Simulation summary

| Crystal | Symmetry | Theory | Remark | Result | expt. |
|---|---|---|---|---|---|
| triclinic NiGa3V4O16 | P-1, triclinic | r2SCAN+U | the magnetic order is undecided | largest atomic moment 1.01 μB; magnetisation 0.04 T; lead of parallel spins over the best other order 0.0 meV per magnetic atom | - |
| orthorhombic Fe2PN3 | Cmc21, orthorhombic | DFT (r2SCAN) | - | largest atomic moment 3.00 μB; magnetisation 0.00 T; lead of parallel spins over the best other order -130 meV per magnetic atom | - |
| NiAl6TiO12 | R-3 | DFT (r2SCAN) | - | largest atomic moment 1.62 μB; magnetisation 0.00 T; lead of parallel spins over the best other order -1 meV per magnetic atom | - |
| tetragonal YZrAs | P4/nmm, tetragonal | DFT (r2SCAN) | - | largest atomic moment 0.18 μB; magnetisation 0.10 T; size of the spin polarisation at Fermi level 22 %; lead of parallel spins over the best other order 13 meV per magnetic atom | - |
| rhombohedral BaLa3Sb3 | R3c, rhombohedral | r2SCAN+rVV10 | the magnetic order is undecided | largest atomic moment 0.08 μB; magnetisation 0.03 T; size of the spin polarisation at Fermi level 1 %; lead of parallel spins over the best other order 0.0 meV per magnetic atom | - |
| orthorhombic AlIrO4 | Cmmm, orthorhombic | DFT (r2SCAN) | - | largest atomic moment 0.67 μB; magnetisation 0.00 T; size of the spin polarisation at Fermi level 0.00 %; lead of parallel spins over the best other order -84 meV per magnetic atom | - |
| AgCr2F7 | Pnma | DFT (r2SCAN) | - | largest atomic moment 2.35 μB; magnetisation 0.00 T; lead of parallel spins over the best other order -9 meV per magnetic atom | - |
| pyrochlore Tl2Rh2O7 | - | DFT (r2SCAN) | - | largest atomic moment 0.50 μB; magnetisation 0.18 T; size of the spin polarisation at Fermi level 100 %; lead of parallel spins over the best other order 31 meV per magnetic atom | - |
| hexagonal Li2MnC | P6/mmm, hexagonal | DFT (r2SCAN) | - | largest atomic moment 3.02 μB; magnetisation 0.00 T; size of the spin polarisation at Fermi level 0.00 %; lead of parallel spins over the best other order -132 meV per magnetic atom | - |
| rhombohedral Ta7Fe6 | R-3m, rhombohedral | DFT (r2SCAN) | - | largest atomic moment 2.29 μB; magnetisation 0.00 T; size of the spin polarisation at Fermi level 0.00 %; lead of parallel spins over the best other order -43 meV per magnetic atom | - |
| orthorhombic AlV2O4 | Pmma, orthorhombic | DFT (r2SCAN) | the magnetic order is undecided | largest atomic moment 1.82 μB; magnetisation 0.00 T; size of the spin polarisation at Fermi level 0.00 %; lead of parallel spins over the best other order -107 meV per magnetic atom | - |
| tetragonal TaMnIr2 | P4/mmm, tetragonal | DFT (r2SCAN) | - | largest atomic moment 3.82 μB; magnetisation 0.00 T; size of the spin polarisation at Fermi level 0.00 %; lead of parallel spins over the best other order -78 meV per magnetic atom | - |
| BaCoO2 | P3121 | r2SCAN+U | - | largest atomic moment 2.38 μB; magnetisation 0.00 T; lead of parallel spins over the best other order -74 meV per magnetic atom | - |
| orthorhombic Co4IrPt4 | Cmcm, orthorhombic | DFT (r2SCAN) | - | largest atomic moment 2.20 μB; magnetisation 1.01 T; size of the spin polarisation at Fermi level 45 %; lead of parallel spins over the best other order 36 meV per magnetic atom | - |
| orthorhombic MgNiIr5CdB2 | Cmmm, orthorhombic | r2SCAN+U | - | largest atomic moment 1.17 μB; magnetisation 0.00 T; size of the spin polarisation at Fermi level 0.00 %; lead of parallel spins over the best other order -24 meV per magnetic atom | - |
| tetragonal BaZrBi | I4/mmm, tetragonal | r2SCAN+rVV10 | - | largest atomic moment 0.47 μB; magnetisation 0.00 T; size of the spin polarisation at Fermi level 0.00 %; lead of parallel spins over the best other order -10 meV per magnetic atom | - |
| triclinic Sr3Ca3CuNi4O15 | P1, triclinic | DFT (r2SCAN) | the magnetic order is undecided | largest atomic moment 0.82 μB; magnetisation 0.04 T; lead of parallel spins over the best other order 0.0 meV per magnetic atom | - |
| Sr5PtBi3 | P63/mcm | r2SCAN+rVV10 | the magnetic order is undecided | largest atomic moment 0.04 μB; magnetisation 0.01 T; size of the spin polarisation at Fermi level 23 %; lead of parallel spins over the best other order 0.0 meV per magnetic atom | - |
| tetragonal Co2Ni8OsPt9 | I4/m, tetragonal | DFT (r2SCAN) | - | largest atomic moment 2.23 μB; magnetisation 0.71 T; size of the spin polarisation at Fermi level 48 %; lead of parallel spins over the best other order 22 meV per magnetic atom | - |
| hexagonal Zr3V2Sn3N | P63/mcm, hexagonal | DFT (r2SCAN) | - | largest atomic moment 1.98 μB; magnetisation 0.00 T; size of the spin polarisation at Fermi level 0.00 %; lead of parallel spins over the best other order -195 meV per magnetic atom | - |
| orthorhombic Cu2NiReTe4 | Fmm2, orthorhombic | r2SCAN+rVV10 | - | largest atomic moment 0.66 μB; magnetisation 0.06 T; size of the spin polarisation at Fermi level 83 %; lead of parallel spins over the best other order 22.2 meV per magnetic atom | - |
| monoclinic MnO(SO4) | C2/c, monoclinic | r2SCAN+U+rVV10 | - | largest atomic moment 2.26 μB; magnetisation 0.00 T; lead of parallel spins over the best other order -76 meV per magnetic atom | - |
| monoclinic Mg7Mn2O10 | C2, monoclinic | hybrid DFT (HSE06) | the magnetic order is undecided | largest atomic moment 4.11 μB; magnetisation 0.00 T; lead of parallel spins over the best other order 0.0 meV per magnetic atom | - |
| orthorhombic CsRh3O6 | Cmcm, orthorhombic | DFT (r2SCAN) | the magnetic order is undecided | largest atomic moment 0.11 μB; magnetisation 0.04 T; size of the spin polarisation at Fermi level 50 %; lead of parallel spins over the best other order 2 meV per magnetic atom | - |
| Fe2Al5 | P63/mmc | DFT (r2SCAN) | - | largest atomic moment 1.89 μB; magnetisation 0.00 T; size of the spin polarisation at Fermi level 0.00 %; lead of parallel spins over the best other order -70 meV per magnetic atom | - |
| trigonal Y18FeMo5O36 | P-3, trigonal | r2SCAN+U | the magnetic order is undecided | largest atomic moment 4.08 μB; magnetisation 0.05 T; lead of parallel spins over the best other order -2 meV per magnetic atom | - |
| NiIr2O6 | P321 | DFT (r2SCAN) | - | largest atomic moment 1.02 μB; magnetisation 0.22 T; size of the spin polarisation at Fermi level 19 %; lead of parallel spins over the best other order -20 meV per magnetic atom | - |
| Sc4Mg11Si | P-6m2 | DFT (r2SCAN) | the magnetic order is undecided | largest atomic moment 0.52 μB; magnetisation 0.09 T; size of the spin polarisation at Fermi level 2 %; lead of parallel spins over the best other order 0.0 meV per magnetic atom | - |
| tavorite-type iron fluorosulfate | C2/c, monoclinic | hybrid DFT (HSE06) | - | largest atomic moment 4.09 μB; magnetisation 0.00 T; lead of parallel spins over the best other order -52 meV per magnetic atom | ordered moment = 4.32 μB (for Fe, 2 K, neutron powder diffraction) |
| monoclinic TlCa5Co2(SeO3)8 | P2/c, monoclinic | r2SCAN+U | the magnetic order is undecided | largest atomic moment 2.51 μB; magnetisation 0.12 T; lead of parallel spins over the best other order 0.0 meV per magnetic atom | - |
| triclinic CrSn6Ge6Te13 | P1, triclinic | DFT (PBEsol) | - | largest atomic moment 3.49 μB; magnetisation 0.06 T; size of the spin polarisation at Fermi level 100 %; lead of parallel spins over the best other order 21 meV per magnetic atom | - |
| trigonal K2Ni2Si2O7 | P-31m, trigonal | r2SCAN+U | - | largest atomic moment 1.73 μB; magnetisation 0.00 T; lead of parallel spins over the best other order -3 meV per magnetic atom | - |